First-principles data

Compound	Space group	System	lab value	Method	Result
NbSn3S3Se5	P3m1, trigonal	at 1 GPa	-	r2SCAN+D3(BJ)	lattice constant a 3.598 Å; lattice constant c 24.54 Å; density 5.676 g/cm³; mean distance to the nearest neighbour 2.649 Å; mean distance from the Sn site to its 6 nearest neighbours 2.661 Å
Li6UO6 (hexalithium uranate)	R-3m, rhombohedral	-	a = 8.338, c = 7.352 Å (diffraction)	DFT (r2SCAN)	lattice constant a 8.368 Å; lattice constant c 7.353 Å; density 4.197 g/cm³; mean distance to the nearest neighbour 1.950 Å; shortest distance from O to its first shell of neighbours 1.938 Å; longest distance from O to its first shell of neighbours 2.093 Å